PBE run on In3P2As (space group No. 44), [100] axis strained uniaxially by +4.5% finished: cell length a = 4.461 Å, b-axis length = 12.81 Å, unit-cell parameter c = 5.884 Å, volumetric mass density = 4.755 g/cm3, nearest-neighbor distance averaged over all atoms = 2.600 Å, min. P–1NN distance = 2.584 Å
LDA run on CuLaOSe (space group No. 129) finished: V/N = 16.9 A^3/atom [measured: volume 18.19 Å³/atom (diffraction)]
PBE run on Ta3Zr2NbN3 (space group Cm), +1% biaxial strain in the (001) plane finished: near-Fermi-level density of states (DOS, window half-width ≈ 0.2 eV) = 0.341 states/eV per atom
PET-OMAD-S (machine-learned potential) run on W3Ta (space group No. 223) finished: V/N = 16.4 A^3/atom
GFN1-xTB (tight binding) run on SnSiGe2 (space group No. 115), [001] axis strained uniaxially by +2.4% finished: total energy per atom referenced to zero strain = 2.617 meV per atom, axial stress under uniaxial loading (tensile positive) = 1.404 GPa
PET-MAD-S 1.6+D3(BJ) (machine-learned potential) run on WTiO5 (space group No. 107) finished: V/N = 17.1 A^3/atom
PET-OMat-S (machine-learned potential) run on Cu3Co (space group No. 194) finished: V/N = 11.6 A^3/atom
PET-MAD-S 1.6 (machine-learned potential) run on TiSiO4 (space group No. 65), +1% equibiaxial strain in (010) finished: lowest zone-center optical phonon frequency (negative if imaginary) = 19.37 cm⁻¹
PBE+D3 run on AlN, +0.8% equibiaxial strain in (11-20) (remark: without LO-TO splitting) finished: top zone-centre optical mode = 715 cm⁻¹ [measured: AlN (F-43m): highest zone-centre phonon 646 cm⁻¹ (film, infrared spectroscopic ellipsometry)]
PBEsol run on tetragonal HfO2 finished: electron band mass = 0.84 m_e
TASK run on GeSi3 (space group No. 187), +0.75% equibiaxial strain in (11-20) finished: theoretical bandgap energy = 0.78 eV
PBE run on SnSSe, sheet, +0.75% uniaxial strain in its plane, at right angles to a shortest lattice vector finished: electron band mass = 0.36 m_e